{"compound": "NaSnN", "space_group": "P6_3mc", "system": "-2% uniaxial strain along [0001]", "method": "WC", "calculated direct band gap [eV]": 1.381}
{"compound": "2H delafossite copper(I) gallium oxide", "method": "WC", "calculated direct band gap [eV]": 1.563, "lab value": "CuGaO2 (Pna21): band gap 1.47 eV (powder, diffuse reflectance absorption edge)"}
{"compound": "cadmium(II) sulfide", "space_group": "P6_3/mmc", "system": "+3% biaxial strain in the (11-20) plane", "method": "rSCAN", "calculated direct band gap [eV]": 0.620, "lab value": "unstrained CdS (P63mc): band gap 2.42 eV"}
{"compound": "hafnium zirconate", "space_group": "P-4m2", "system": "-1% biaxial strain in the (001) plane", "method": "GW (G0W0@PBE)", "calculated direct band gap [eV]": 6.093}
{"compound": "rock-salt barium monotelluride", "space_group": "Fm-3m", "system": "-1.5% uniaxial strain along [111]", "method": "GLLB-SC", "calculated direct band gap [eV]": 3.387}
{"compound": "AlB5N6", "space_group": "Amm2", "system": "at 4 GPa", "method": "PBE0@PBE", "calculated direct band gap [eV]": 5.415}
{"compound": "HfTi3O8", "space_group": "C2/m", "method": "B3LYP", "calculated direct band gap [eV]": 3.713}
{"compound": "Sc2TiGeO7", "space_group": "Cmc2_1", "method": "HSEsol", "calculated direct band gap [eV]": 4.888}
{"compound": "Ge3Si3N8", "space_group": "P-6", "system": "+1.2% biaxial strain in the (0001) plane", "method": "HSE06", "calculated direct band gap [eV]": 4.489}
{"compound": "SnSSe", "space_group": "Cm", "method": "HSE06@PBE", "calculated direct band gap [eV]": 1.412}
{"compound": "GeSi3", "space_group": "P3m1", "system": "+1% biaxial strain in the (10-10) plane", "method": "LDA", "calculated direct band gap [eV]": 0.742}
{"compound": "HfSnS2Se2", "system": "isolated sheet", "method": "HSE06", "calculated direct band gap [eV]": 1.240}